Simulation summary

## TaNb2C3 (Immm), (010) surface, 4.4 Å film
WC results
remark: doubtful: it includes the strain energy of another functional's geometry
specific surface energy: 1.91 J m⁻²

## orthorhombic perovskite barium metatitanate, F_O defect (next to 2 Ti), on 1 of 18 sublattice sites
SevenNet-l3i5+D3(BJ) (machine-learned potential) results
ΔE_sub: -0.68 eV

## ilmenite-type LiTaO3 (R-3), (0001) surface, 14.5 Å film
PBE results
IP: 6.73 eV

## Mo3 S4 Se4 W1 (Cm, #8), V_S[0] defect (site 3 of 4), pure-element reservoirs, 24-atom supercell
optB88-vdW results
remark: doubtful: it includes the strain energy of another functional's geometry
E_form: 3.13 eV

## NaCl-type silver monochloride, (001) face, film 13.6 angstroms in thickness
PBEsol results
IP: 5.33 eV
measured: AgCl (Fm-3m): ionisation energy = 7.55 eV (UPS)

## Cu1 Sc1 Si1 (P-62m, #189)
PBEsol results
volume: 15.1 A^3/atom

## Ag1 Ge1 Ti1, (10-10) surface slab, roughly 12 angstroms thick, using the ordered phase's crystallographic axes, outermost silver atoms replaced by zinc
WC results
E_vac − E_F: 3.78 eV

## CsCl-type LaZn (Pm-3m), (110) surface, 5.3 Å film
PBE+D4 results
theoretical band gap: 0.00 eV
measured: bulk LaZn (B2, Pm-3m): band gap = 0 eV (a metal, no gap)

## Al2 Au1 Cu1 (P21/m, #11), (100) face, film 18.6 angstroms in thickness
PBEsol results
specific surface energy: 1.33 J m⁻²

## C49 TiSi2 (Cmcm), (001) surface, 12.5 Å film
PBE results
N(E) within ~0.2 eV of E_F: 0.292 states/eV per atom

## TiPdSi2 (P21/m), (010) surface, 5.3 Å film
PET-OMat-S (machine-learned potential) results
specific surface energy: 1.27 J m⁻²

## vanadium disilicide, (0001) surface slab, with a thickness of about 11 Å
r2SCAN results
remark: doubtful
theoretical band gap: 0.00 eV

## MgCdS2 (P3m1), (11-20) surface, 8.2 Å film
revPBE+D3 results
IP: 6.37 eV

## cubic perovskite strontium tin oxide
RPBE+D3 results
volume: 14.1 A^3/atom
measured: SrSnO3 (Pnma): volume = 13.13 Å³/atom (diffraction)

## I2 O6 Zn1 (P3, #143), V_I[0] defect (site 2 of 2), 27 atoms per supercell
HSEsol results
theoretical HOMO-LUMO energy gap ΔE_HL: 0.000 eV
total magnetic moment per cell: 1 Bohr magnetons
largest local magnetic moment (spin contribution): 0.114 Bohr magnetons

## TiCoSi (Pnma), (001) surface, 13.8 Å film
LDA results
N(E) within ~0.2 eV of E_F: 1.089 states/eV per atom

## zirconium sulfocarbide MAX phase, N_C defect, on 1 of 8 sublattice sites
r2SCAN results
unit-cell edge length a: 3.425 Å
cell length c: 12.16 Å
mean dopant-site bond length (CN = 6): 2.322 Å
volume change per atom: -0.449 %

## Ta3NbP4 (C2)
PBEsol results
bulk elastic modulus: 215 GPa

## Al1 B5 N6 (Cm, #8), two-dimensional (2D) nanosheet, 1L
r2SCAN+rVV10 results
remark: doubtful: it includes the strain energy of another functional's geometry
ΔE_f: -1.21 eV/atom

## HfO2 (Pca21), (100) surface, 10.4 Å film
PBEsol results
remark: doubtful: the cells may differ in a second way, such as a distortion that only some of them made, so their differences needn't come from the stated change
specific surface energy: 1.60 J m⁻²

## lithium gallium disulfide (P-3m1, #164), (10-10) face, film 9.2 angstroms in thickness
PW91 results
electron affinity: 4.74 eV

## As1 In5 P2 Sb2 (R3m, #160), (11-20) face, film 8.7 angstroms in thickness
HSEsol results
electron affinity: 3.82 eV

## Ge1 S1 Se1 Sn1, two-dimensional (2D) nanosheet
LDA results
IP: 4.91 eV

## Nb1 S3 Se3 W2 (Cm, #8), two-dimensional (2D) nanosheet, 2-layer slab
PBE+D3(BJ) results
N(E) within ~0.2 eV of E_F: 0.408 states/eV per atom

## As2 Ga7 P5 (Cm, #8)
PBE results
unit-cell edge length a: 6.825 Å
b: 3.940 Å
cell length c: 22.65 Å

## copper silver sulfide (Cmcm, #63), (010) face, film 13.4 angstroms in thickness
PBEsol results
electron affinity: 4.60 eV

## Cu3 K1 S2 (C2/m, #12)
PBEsol results
volume: 17.2 A^3/atom
measured: volume = 18.23 Å³/atom (diffraction)

## Sn1 Te4 Zr1, two-dimensional (2D) nanosheet
r2SCAN results
theoretical band gap: 0.00 eV

## H2 K1 N1 (P42/ncm, #138), (100) face, film 7.4 angstroms in thickness
r2SCAN results
film thickness measured between the outermost atomic centers: 7.359 Å
smallest interatomic separation: 1.026 Å

## TiNbMo2 (Imm2)
PBE results
N(E) within ~0.2 eV of E_F: 0.839 states/eV per atom
⟨v_F⟩: 4.388 10⁵ m/s

## Mo (Im-3m), (110) surface, 11.2 Å film
PBE results
specific surface energy: 2.87 J m⁻²
measured: Mo (bcc, Im-3m): mean surface energy = 2.2 J/m²

## Mo1 N4 Ta1 W2 (P3m1, #156)
r2SCAN results
remark: doubtful: it includes the strain energy of another functional's geometry
ΔE_f: -0.60 eV/atom